compound	symmetry	case	method	cell volume per atom [Å3/atom]	observed
orthorhombic FeMn3B2	Fmm2	+1% biaxial strain in the (001) plane	PET-OMat-S (machine-learned potential)	8.9	-
orthorhombic Pb3HgSeTe3	Amm2	-	r²SCAN	33.7	-
monoclinic SbO2F	Cc	-	HSE06+D3(BJ)	12.2	-
tetragonal K2SrTa2O7	I4/mmm	-	r²SCAN	14.4	volume = 14.42 Å³/atom (diffraction)
rhombohedral CsKRbLaI6	R3	-	mBEEF	55.9	-
triclinic InGa3Bi4S4	P1	-	r2SCAN+D3(BJ)	27.9	-
rhombohedral Na2MgC2O6	R-3	-	TPSS	10.8	volume = 10.54 Å³/atom (diffraction)
Ca2LaAl9	R-3m	-	PBEsol	20.2	-